scandium digermanide (ScGe2) (Cmcm), -1.6% biaxial strain in the (001) plane by HISS -> volume 17.7 Å³ per atom
NiBiNO (P4/nmm) by PET-OMat-S (machine-learned potential) -> volume 14.7 Å³ per atom
Pb6S2SeTe3 (Pmmm) by r²SCAN+rVV10 -> volume 30.9 Å³ per atom
CeNiGe (P63/mmc) by PBEsol -> volume 18.5 Å³ per atom [observed: CeNiGe (Pnma): volume 18.83 Å³/atom (diffraction)]
Ca3RhCu (P21/m) by MACE-MPA-0 (machine-learned potential) -> volume 25.3 Å³ per atom
Ga2Ni3Sc (P63/mmc), -1% uniaxial strain along [0001] by HSE06 -> volume 13.4 Å³ per atom
InPtU (P-62m), +3% biaxial strain in the (10-10) plane by PBEsol -> volume 21.4 Å³ per atom
CoNiTa4 (F222) by PET-OMat-S (machine-learned potential) -> volume 15.6 Å³ per atom
barium metastannate (BaSnO3) (R-3), at 5 GPa by PBEsol -> volume 15.3 Å³ per atom [observed: BaSnO3 (Pm-3m) at ambient pressure: volume 13.87 Å³/atom (diffraction)]
Nb3WSi2C6 (P3m1) by MACE-MPA-0 (machine-learned potential) -> volume 12.7 Å³ per atom
LiRbSe (P4/nmm), +2.4% uniaxial strain along [100] by PET-OMat-S+D3(BJ) (machine-learned potential) -> volume 25.8 Å³ per atom
AlCuF6 (P-3), -0.8% biaxial strain in the (0001) plane by PBEsol (remark: doubtful) -> volume 11.0 Å³ per atom
ErIrSi3 (I4mm), -1.6% uniaxial strain along [001] by r2SCAN -> volume 16.9 Å³ per atom
Ag2CdTiSSe3 (Amm2) by PBEsol -> volume 24.9 Å³ per atom
Ti2W7 (P-3m1) by r2SCAN -> volume 15.9 Å³ per atom
MnRuSi2 (P21) by MACE-MPA-0 (machine-learned potential) -> volume 12.5 Å³ per atom
C2CdPbZr4 (P-6m2) by PET-MAD-S 1.6 (machine-learned potential) -> volume 18.5 Å³ per atom
HfTi3Si2Ge2 (Pm) by PET-MAD-S 1.6 (machine-learned potential) -> volume 16.0 Å³ per atom
I3InPb (Cmcm) by AM05 -> volume 40.0 Å³ per atom
Bi8Te3 (R-3m), -3% uniaxial strain along [0001] by rev-vdW-DF2 -> volume 34.8 Å³ per atom
As2GeTi4Zr2 (Amm2), +1% biaxial strain in the (001) plane by r2SCAN -> volume 18.0 Å³ per atom
Hf2Co3Ni4 (C2/m), -1.6% biaxial strain in the (010) plane by PBEsol -> volume 12.0 Å³ per atom
ZrNbPd2Si4 (Pm) by PBEsol -> volume 15.5 Å³ per atom
BaPb2Zn (I4/mmm), +1% uniaxial strain along [110] by PBEsol -> volume 28.7 Å³ per atom
ordered Li0.5Na0.5PbCl3 (R3) by PBEsol -> volume 26.1 Å³ per atom
RuSe2 (P63/mmc) by r²SCAN+D3(BJ) -> volume 20.3 Å³ per atom [observed: RuSe2 (Pa-3): volume 17.41 Å³/atom (diffraction)]
Hf2MoSe3Te3 (P3m1) by rev-vdW-DF2 -> volume 25.4 Å³ per atom
AlFeHfRh (F-43m) by AM05 -> volume 14.1 Å³ per atom
Ag3Sn2 (C2/m) by MACE-MPA-0 (machine-learned potential) (remark: doubtful) -> volume 22.5 Å³ per atom
CdZn3S3Te (R3m) by PBEsol -> volume 22.6 Å³ per atom
HT-TiPtGe (Pnma), -0.75% biaxial strain in the (001) plane by PBEsol -> volume 15.1 Å³ per atom
C10H2I2O2S2 (P21/c), at 3 GPa by CHGNet 0.3.0+D3(BJ) (machine-learned potential) -> volume 12.8 Å³ per atom [observed: C10H2I2O2S2 (P21/c) at ambient pressure: volume 16.37 Å³/atom (93 K, diffraction)]